{"formula": "ordered Sc1.5In1.5YN4", "sg": "Pm", "xc": "DFT (PBEsol)", "mixing energy relative to Sc3YN4 and In3YN4 in the P21/m structure [meV per atom]": 42.40}
{"formula": "FeCuSrO3", "sg": "Amm2", "xc": "DFT (PBEsol)", "mean atomic volume [Å3/atom]": 13.0}
{"formula": "Na3LiCr2O8", "sg": "Amm2", "xc": "PET-OMAD-S (machine-learned potential)", "K0 [GPa]": 39}
{"formula": "HfN", "sg": "P-6m2", "xc": "DFT (PBE)", "average DOS within approximately ±0.4 eV of the Fermi level [states/eV per atom]": 0.630}
{"formula": "PbCdSeTe", "sg": "P3m1", "case": "(11-20)-oriented surface, slab thickness = 4.6 Å", "xc": "LAK", "conduction band minimum below the vacuum level [eV]": 3.06}
{"formula": "W3MoS8", "sg": "P-6m2", "case": "neutral S-on-W antisite (site 2 of 2), 48-atom cell", "xc": "HSE06@PBE", "calculated E_LUMO − E_HOMO [eV]": 0.502}
{"formula": "Ta2W2TiC5", "sg": "I4/mmm", "case": "(110) surface, 6.6 Å film", "xc": "DFT (PBEsol)", "work function Φ [eV]": 3.93}
{"formula": "Sn4S5TeSe2", "sg": "Cm", "case": "neutral S vacancy (site 4 of 4), 24-atom cell, from the pure elements", "xc": "DFT (PBEsol)", "E_form [eV]": 1.36}
{"formula": "B19 IrMo", "case": "(1 1 0)-oriented surface, slab thickness = 4.7 Å", "xc": "DFT (PBE)", "work function Φ [eV]": 4.44}
{"formula": "GeSiN2O", "sg": "Cm", "xc": "DFT (PBE)", "lattice constant a [angstrom]": 5.675, "b-axis lattice constant [angstrom]": 9.168, "unit cell dimension c [angstrom]": 5.034}
{"formula": "Al6Ni3Co2Ir", "sg": "I4/mmm", "case": "neutral aluminum-on-nickel antisite defect (14-fold site), cell size N_atoms = 24", "xc": "DFT (PBE)", "remark": "doubtful", "net μ_spin per cell [μ_B]": 1.776, "maximum local spin moment [μ_B]": 0.407}
{"formula": "Pb3SnS4", "sg": "P4/mmm", "case": "Tl substituting for Sn, 1 in 4", "xc": "DFT (PBE)", "remark": "doubtful: it includes the strain energy of another functional's geometry", "substitutional energy [eV]": 0.29}
{"formula": "ordered BeCd0.5Zn0.5Se2", "sg": "Cm", "xc": "r2SCAN meta-GGA", "mean atomic volume [Å3/atom]": 21.1}
{"formula": "InYN2", "sg": "P4/mmm", "case": "(1 1 0)-oriented surface, slab thickness = 4.8 Å", "xc": "DFT (PBE)", "average distance from each atom to its closest neighbor [angstrom]": 2.295, "slab thickness between the outermost nuclei [angstrom]": 2.452, "shortest interatomic contact [angstrom]": 2.285}
{"formula": "ThCr2Si2-type Pd2BaAs2", "case": "(1 0 0)-oriented surface, slab thickness = 8.9 Å", "xc": "LDA+SOC", "work function Φ [eV]": 3.97}
{"formula": "1H-AlCaSi", "case": "(11-20)-oriented surface, slab thickness = 8.4 Å", "lab value": "bulk AlCaSi (P-6m2): band gap = 0 eV (a metal, no gap)", "xc": "DFT (PBEsol)", "calculated bandgap energy [eV]": 0.00}
{"formula": "NaBiCl4", "sg": "C2/m", "case": "sheet, 1 layer", "xc": "DFT-LDA", "E_vac − E_VBM [eV]": 7.75}
{"formula": "L12 Cu3Al", "xc": "DFT (PBEsol)", "average DOS within approximately ±0.4 eV of the Fermi level [states/eV per atom]": 0.299, "Drude plasma energy ħω_p averaged over directions [eV]": 8.888, "mean ρ0 × λ over crystal directions [10⁻¹⁶ Ω m²]": 6.998}
{"formula": "NbTiC2", "sg": "R-3m", "case": "neutral titanium-on-niobium antisite defect, cell size N_atoms = 28", "xc": "WC", "average DOS within approximately ±0.4 eV of the Fermi level [states/eV per atom]": 0.304}
{"formula": "In2ScYN4", "sg": "R-3m", "case": "(11-20)-oriented surface, slab thickness = 5.0 Å", "xc": "DFT-LDA", "calculated bandgap energy [eV]": 0.00}
{"formula": "Janus PtSSe", "case": "2D form, thickness of 2 layers", "xc": "DFT-LDA", "remark": "doubtful", "conduction band minimum below the vacuum level [eV]": 5.58}
{"formula": "Au3Cr", "sg": "Pm-3m", "case": "(1 1 1)-oriented surface, slab thickness = 4.7 Å", "xc": "DFT (PBEsol)", "work function Φ [eV]": 5.08}
{"formula": "monoclinic In2Ge2O7", "case": "(1 1 0)-oriented surface, slab thickness = 10.5 Å", "lab value": "bulk In2Ge2O7 (C2/m): band gap = 4.43 eV", "xc": "HSE06@PBE", "calculated minimum vertical band gap [eV]": 3.634}
{"formula": "TaAsBr", "sg": "R3m", "case": "sheet, 2 layers", "xc": "PBE+rVV10L", "remark": "doubtful", "work function Φ [eV]": 3.91}
{"formula": "C54-TiSi2", "case": "(0 0 1)-oriented surface, slab thickness = 4.3 Å", "xc": "PET-MAD-S 1.6 (machine-learned potential)", "surface energy [J m-2]": 1.94}
{"formula": "CrMo3N4", "sg": "P-6m2", "case": "(11-20)-oriented surface, slab thickness = 4.2 Å", "xc": "DFT (PBEsol)", "remark": "doubtful", "average DOS within approximately ±0.2 eV of the Fermi level [states/eV per atom]": 0.467}
{"formula": "stannite HgCu2GeS4", "case": "aluminum-on-mercury substitution, (001)-oriented, in-plane biaxial strain of +1.5%, 1 of 4 sites doped", "xc": "PET-OMat-S (machine-learned potential)", "substitutional energy [eV]": -1.28}
{"formula": "D022 Al3Zr", "case": "(1 0 0)-oriented surface, slab thickness = 7.9 Å", "xc": "r2SCAN meta-GGA", "remark": "doubtful: it includes the strain energy of another functional's geometry", "surface energy [J m-2]": 1.91}
{"formula": "MoGeSi", "sg": "I4mm", "xc": "PET-OMat-S (machine-learned potential)", "Voigt–Reuss–Hill shear modulus [GPa]": 140.8, "E_Hill [GPa]": 333.1, "C11 [GPa]": 323.8, "C12 [GPa]": 112.5, "C13 [GPa]": 81.39, "C33 [GPa]": 376.8}
{"formula": "Sb2MnFeO6", "sg": "R3", "xc": "PET-OMat-S (machine-learned potential)", "remark": "not the ground state", "mean atomic volume [Å3/atom]": 13.6}
{"formula": "SnNiAg2", "sg": "P4/nmm", "xc": "SevenNet-0 (machine-learned potential)", "remark": "doubtful: it relaxed to a cell whose proportions differ from the given one's by over 8%", "formation energy per atom [eV atom⁻¹]": -0.05}
{"formula": "SiSe2", "sg": "Ibam", "case": "neutral vacancy on the selenium sublattice, cell size N_atoms = 48", "lab value": "undoped SiSe2 (phase not stated): band gap = 2.4 eV", "xc": "HSE06@PBE", "calculated largest gap near EF [eV]": 2.395, "calculated E_LUMO − E_HOMO [eV]": 2.395}